BBiSi₂ in I4̄2d, No. 122; SevenNet-0 (machine-learned potential); volume 20 Å³ per atom
Na₄S₃Se₃Zr₂ in Cm, No. 8; GGA-PBEsol; transverse speed of sound in a polycrystal 2.048 km/s; elastic Debye temperature 239.8 K
Zr6AlSn in P4/mmm; BEEF-vdW; volume 22 Å³ per atom
B2 RuV in Pm3̄m, No. 221; rSCAN; volume 13 Å³ per atom [expt.: volume 13.50 Å³/atom (diffraction)]
Ca₂FeO₃ (calcium iron oxide) in Immm, No. 71; GGA-PBEsol (remark: not the ground state; doubtful: it relaxed to a cell whose proportions differ from the given one's by over 8%); energy of formation -2.2 eV per atom
Sc₂InAlN₄ (scandium indium aluminum nitride) in Cmmm, No. 65; M06; calculated band gap 2.8 eV
Cs₃Au₂I (cesium gold iodide) in Immm, No. 71, under uniaxial strain of -3% in the [001] direction, other dimensions fixed; HSE (remark: without LO-TO splitting); top optical phonon 71 cm⁻¹
Ta₂WMoC₄ (tantalum tungsten molybdenum carbide) in P3m1, No. 156, using the Ta₂WMoN₄ cell parameters; GGA-PBEsol; resistivity at 300 K 52 μΩ cm